First-principles data

According to optB86b-vdW, InZn in Pmmn has an average volume per atom of 21.3 A^3/atom.

According to PET-OMat-S (machine-learned potential), Rb2Au2Se3S in Amm2 has an average volume per atom of 30.6 A^3/atom.

According to PET-OMAD-S (machine-learned potential), Nb4VCrC2N4 in Cm (+3% biaxial strain in the (100) plane) has an average volume per atom of 10.5 A^3/atom.

According to DFT-HSE06, NaGaAs in C2/m has an average volume per atom of 23.4 A^3/atom.

According to r²SCAN0, Cd4BeSe2Te3 in Imm2 has an average volume per atom of 29.6 A^3/atom.

According to DFT-PBEsol, CsTiO6Cl in P312 has an average volume per atom of 15.2 A^3/atom.

At the SevenNet-0 (machine-learned potential) level, barium aluminum tantalate in Fm-3m (at 4 GPa) shows an average volume per atom of 12.8 A^3/atom.

In the lab, unstrained CoPt3 (Pm-3m) shows a volume of 14.06 Å³/atom (diffraction). According to MEAM (force field), CoPt3 in C2/m ((001)-plane biaxial strain: +3.6%) has an average volume per atom of 14.8 A^3/atom.

According to DFT-r2SCAN, ordered Ga0.75Al0.25N in P-43m (uniaxial strain ε = +0.8% along [001]) has an average volume per atom of 11.2 A^3/atom.

Measurements on unstrained SrZrSi2O7 (P21/c) find a volume of 13.28 Å³/atom (295 K, diffraction). At the rigid-ion Morse (force field) level, SrZrSi2O7 in C2 ((001)-plane biaxial strain: +1%) shows an average volume per atom of 13.2 A^3/atom.

At the DFT-PBEsol level, W2NbSi6 in Fmmm shows an average volume per atom of 13.7 A^3/atom.

At the DFT-PBEsol level, CsKAsF6 in P3m1 shows an average volume per atom of 18.2 A^3/atom.

According to DFT (LDA), GaBN2 in P-4m2 has an average volume per atom of 8.2 A^3/atom.

According to DFT-r2SCAN, PdAu5 in Cmmm has an average volume per atom of 17.1 A^3/atom.

According to DFT-HSE06, Pt2CdGa2 in P-3m1 has an average volume per atom of 17.7 A^3/atom.

At the GFN1-xTB (tight binding) level, Si5CGe4 in I-4m2 (at 12 GPa) shows an average volume per atom of 18.2 A^3/atom.

Measurements on VPt (P4/mmm) find a volume of 14.08 Å³/atom (diffraction). At the HSE12s+SOC level, VPt in P4/mmm shows an average volume per atom of 13.7 A^3/atom.

Experimentally, NiSn (P63/mmc) has a volume of 18.18 Å³/atom (diffraction). According to BEEF-vdW, NiSn in Cmcm has an average volume per atom of 17.0 A^3/atom.

At the PBEsol+D3(BJ) level, AgPF4 in P4/mmm shows an average volume per atom of 12.2 A^3/atom.

According to DFT-PBEsol, La2PtSe in P4/mmm has an average volume per atom of 27.1 A^3/atom.

According to DFT-r2SCAN, LaGa3Al4 in P4/mmm has an average volume per atom of 19.9 A^3/atom.

At the DFT-r2SCAN level, Ba4SbTe2I in I4/mmm shows an average volume per atom of 44.7 A^3/atom.

According to r²SCAN+D3(BJ), PtSeTe in P-3m1 (uniaxial strain ε = -0.75% along [1-100]) has an average volume per atom of 22.5 A^3/atom.

At the EAM (force field) level, PdNi8 in I4/mmm shows an average volume per atom of 11.4 A^3/atom.

According to GAM, YGe in P21/m has an average volume per atom of 23.0 A^3/atom.

At the DFT-HSE06 level, Ta2NbCo6Ga3 in Immm shows an average volume per atom of 13.1 A^3/atom.

At the DFT-r2SCAN level, ordered Mg0.4Zn0.6S0.8Te0.2 in R3m shows an average volume per atom of 22.6 A^3/atom.

At the PET-OMAD-S (machine-learned potential) level, Ta2V2CN in P3m1 shows an average volume per atom of 11.9 A^3/atom.

At the DFT-PBEsol level, MgAg6Al in P-6m2 shows an average volume per atom of 16.5 A^3/atom.

According to MS-PBEl, Ta4C3Si in Pmm2 has an average volume per atom of 12.9 A^3/atom.

In experiments on AgAlO2 (P63/mmc), the volume is 11.09 Å³/atom (diffraction). At the DFT-r2SCAN level, AgAlO2 in P63/mmc shows an average volume per atom of 11.0 A^3/atom.

According to DFT (LDA), CuCd2GaTe4 in I-4 has an average volume per atom of 29.4 A^3/atom.